First-principles data

rock-salt SiC in Fm-3m was studied in MACE-MPA-0 (machine-learned potential), where its volume equals 9 Å³/atom. Experimentally, SiC (R3m) has a volume of 10.34 Å³/atom (diffraction).

Within AM05, GeSi₄ in Cm is found to have a computed widest gap near the Fermi level of 0.512 eV and a computed gap between filled and empty levels of 0.512 eV. In the lab, Si0.8Ge0.2 (alloy, amorphous) shows an optical gap of 1.62 eV (film, hydrogenated (a-Si1-xGex:H), glow discharge).

Within LDA, MgZnO₂ (010) in Cm (8.1 Å film) is found to have an ionization potential of 5.9 eV.

A nanosheet of Cr₂IBr₅ was studied in SevenNet-l3i5 (machine-learned potential), where its formation energy equals -0.9 eV/atom.

Within WC, rock salt scandium nitride is found to have a density of states within about 0.4 eV of the Fermi level of 0.039 states/eV per atom.

The (010) surface of InAlN2 in Pmn21 (11.8 Å film) was studied in LDA, where its work function equals 5.2 eV.

A neutral N vacancy (site 2 of 3) in InAl3N3P in Cm (24-atom cell, from the pure elements) was studied in PET-MAD-S 1.6 (machine-learned potential), where its formation energy equals 3.0 eV.

Within PBE, Ti₂MoAl (110) in Fm3̄m (8.9 Å film) is found to have a work function of 4.5 eV.

TiMoSi₂ in Pmn2₁ was studied in PBEsol, where its density of states within about 0.2 eV of the Fermi level equals 0.490 states/eV per atom.

Within LDA, rutile vanadium dioxide (100) in P4₂/mnm (11.3 Å film) is found to have a density of states within about 0.2 eV of the Fermi level of 0.595 states/eV per atom, a spin polarisation near the Fermi level of 29.32 % and a largest spin moment on one atom of 1.083 μB.

Within PBEsol, a thin film exposing the (100) face of NbAsP (about 8 Å thick (on the ordered crystal's own axes), with Sb for the outermost As) is found to have a mean distance to the nearest neighbour of 2.474 Å, a height between the outermost atoms of 6.400 Å and a distance from a replaced site to the nearest atom of the rest of the film of 2.905 Å.

HfSnS₂Se₂ in Pm was studied in PET-OMAD-S+D3(BJ) (machine-learned potential), where its lowest optical phonon at the zone centre (negative if imaginary) equals 53.11 cm⁻¹.

Within PBE, the (010) surface plane of Ge₂Sb₂Te₅ (GST) in Cm (9.2 Å film) is found to have a mean distance to the nearest neighbour of 2.817 Å, a distance between the film's outermost nuclei of 6.763 Å and a shortest distance between two atoms of 2.708 Å.

Within PBEsol, the (11-20) surface of In3Ga2P3As2 in R3m (6.1 Å film) is found to have a surface energy of 0.7 J/m2.

The (11-20) surface of Zn4S3Te in P3m1 (7.8 Å film) was studied in RPBE, where its electron affinity equals 3.3 eV.

Within r2SCAN, CaF2-type nickel disilicide (111) (15.6 Å film) is found to have a density of states within about 0.2 eV of the Fermi level of 0.305 states/eV per atom.

delta-titanium hydride (111) (23.0 Å film) was studied in PBE, where its distance between the film's outermost nuclei equals 22.17 Å and its shortest distance between two atoms equals 1.893 Å.

Ti₂Pt₆Si₇Ge in P1 (far pair) was studied in r2SCAN, where its density of states within about 0.4 eV of the Fermi level equals 0.442 states/eV per atom and its interaction energy of the pair (negative for attraction) equals -0.041 eV.

Mg₃ZnCd₂S₃Se₃ in P31m was studied in SevenNet-l3i5+D3(BJ) (machine-learned potential), where its shear modulus (Hill average) equals 15.19 GPa, its Young's modulus (Hill average) equals 41.74 GPa, its highest zone-centre vibration of the computed cell equals 329.5 cm⁻¹, its energy of mixing from MgCdSSe and MgZnSSe in the P3m1 structure equals -3.504 meV/atom, its Poisson's ratio (Hill average) equals 0.374 and its longitudinal speed of sound in a polycrystal equals 4.371 km/s.

Within MS2, chalcopyrite copper gallium diselenide (110) in I4̄2d (4.0 Å film) is found to have an ionization potential of 5.6 eV.

NiCu₂ (010) in Immm (14.1 Å film) was studied in PBEsol, where its work function equals 4.9 eV.

anatase hafnium oxide was studied in GLLB-SC, where its computed band gap equals 7.6 eV. Experimentally, HfO2 (phase not stated) has a band gap of 5.68 eV.

Within rVV10, IrPt2PdSi4 in Pm (under +2% of biaxial strain in the (001) plane (on the ordered crystal's own axes)) is found to have a density of states within about 0.4 eV of the Fermi level of 0.242 states/eV per atom.

Ti₂SiGe (010) in Cmmm (4.3 Å film) was studied in PBEsol, where its density of states within about 0.2 eV of the Fermi level equals 0.522 states/eV per atom.